Calculated properties

DFT (r2SCAN) run on monoclinic Mg1 O2 Zn1 (space group Cm) finished: lattice constant a = 21.35 Å, lattice constant b = 3.264 Å, lattice constant c = 5.613 Å, density = 4.279 g/cm³, mean distance to the nearest neighbour = 1.965 Å, β of the conventional cell = 105.1 °
HSEsol run on rutile SnO2 (space group P42/mnm), -2% biaxial strain in the (001) plane finished: calculated smallest direct gap = 2.451 eV; vs measured: unstrained SnO2 (P42/mnm): band gap = 3.5 eV (approximate)
PET-OMAD-S (machine-learned potential) run on rhombohedral Bi2 Ga8 P5 Sb1 (space group R3m) (remark: without LO-TO splitting) finished: highest zone-center phonon frequency = 351 cm-1
DFT (r2SCAN) run on rhombohedral Ge1 Ni3 Ru1 Si3 (space group R3) finished: formation energy = -0.41 eV/atom
DFT-PBEsol run on hexagonal Mo1 N1 (space group P6_3/mmc) finished: density of states within about 0.2 eV of the Fermi level = 0.400 states/eV per atom
DFT (r2SCAN) run on tetragonal C1 Ge1 Pb2 (space group P-4m2) finished: volume = 25.0 Å³/atom
DFT (r2SCAN) run on orthorhombic Mo5 W3 (space group Cmm2), +3.6% uniaxial strain along [100] finished: lattice constant a = 3.274 Å, lattice constant b = 4.435 Å, lattice constant c = 17.71 Å, density = 13.32 g/cm³, mean distance to the nearest neighbour = 2.752 Å, shortest distance from W to its first shell of neighbours = 2.752 Å
PBEsol+D4 run on Ca1 O1 finished: calculated band gap = 3.54 eV; vs measured: band gap = 7.03 eV
PET-OMAD-S (machine-learned potential) run on La2Zr2O7 (space group Fd-3m), -1.6% uniaxial strain along [001] finished: volume = 14.3 Å³/atom; vs measured: unstrained La2Zr2O7 (Fd-3m): volume = 14.26 Å³/atom (diffraction)
PET-MAD-S 1.6+D3(BJ) (machine-learned potential) run on B4N3Sb (space group P-6m2) (remark: doubtful: it relaxed to a cell whose proportions differ from the given one's by over 8%) finished: volume = 13.8 Å³/atom
DFT-PBEsol run on trigonal Al1 In2 P1 Sb2 (space group P3m1) finished: formation energy = -0.12 eV/atom
MACE-MPA-0 (machine-learned potential) run on trigonal Ge1 Mg1 N2 (space group P3m1), -1% biaxial strain in the (0001) plane finished: energy relative to the unstrained cell = 2.186 meV/atom, mean in-plane stress, positive in tension = -2.848 GPa
DFT-PBE run on HfTiO4 (space group I-4m2) (remark: doubtful) finished: lowest optical phonon at the zone centre (negative if imaginary) = -140.1 cm⁻¹
DFT (LDA) run on orthorhombic As1 Ga4 P3 (space group Pmm2) finished: mean electron effective mass = 0.34 m_e
DFT-PBEsol run on WC-type NbN (space group P-6m2), at 12 GPa finished: volume = 10.2 Å³/atom; vs measured: NbN (P-6m2) at ambient pressure: volume = 10.44 Å³/atom (diffraction)
MACE-MPA-0 (machine-learned potential) run on orthorhombic Hf1 O8 Ti2 Zr1 (space group Imm2), +1.6% biaxial strain in the (001) plane, other dimensions held finished: energy relative to the unstrained cell = 7.248 meV/atom, mean in-plane stress, positive in tension = 5.878 GPa